First-principles data

| compound | symmetry | system | measured | theory | remark | theoretical Eg [eV] |
|---|---|---|---|---|---|---|
| Cs2NaAsF6 | Fm-3m, cubic | - | - | vdW-DF3-opt1 | - | 4.65 |
| Zr2Ir2SnAl | P-6m2, hexagonal | lattice parameters set to Zr2Ir2GaAl values | - | DFT (r2SCAN) | - | 0.00 |
| Ca3Ni8In | R3m, rhombohedral | at 20 GPa | - | DFT (PBEsol) | - | 0.00 |
| α-SrSiO3 | - | +2.4% axial strain in the [010] direction | - | hybrid DFT (HSE06) | - | 6.35 |
| ordered Zr0.5Ti0.5O2 | I41md, tetragonal | at 3 GPa | Zr0.5Ti0.5O2 (alloy, Pbcn) at ambient pressure: band gap 3.65 eV (diffuse reflectance at room temperature) | hybrid DFT (HSE06) | - | 3.96 |
| Mg4SSe2Te | C222, orthorhombic | +1.6% axial strain in the [001] direction | - | hybrid DFT (HSE06) | - | 3.21 |
| W2SnS6 | P3m1, trigonal | - | - | HSE06+D3(BJ) | doubtful | 0.40 |
| Si5Ge6C | Pm, monoclinic | at 1.5 GPa | - | rev-vdW-DF2 | - | 0.00 |
| Mg2Au2Ga | Fdd2, orthorhombic | - | - | r²SCAN+D4 | - | 0.00 |
| NbP | Pnma, orthorhombic | - | NbP (non-centrosymmetric tetragonal, I41md): band gap 0 eV (metallic, no gap) | HISS | - | 0.00 |
| HfTi2Fe3Rh3Ga3 | Imm2 | on the lattice of HfTi2Fe3Co3Ga3 | - | hybrid DFT (HSE06) | doubtful | 0.86 |
| ZrSnTe4 | Cmc21 | - | - | rev-vdW-DF2 | doubtful: the gap is so narrow that the bands may be crossed or inverted | 0.07 |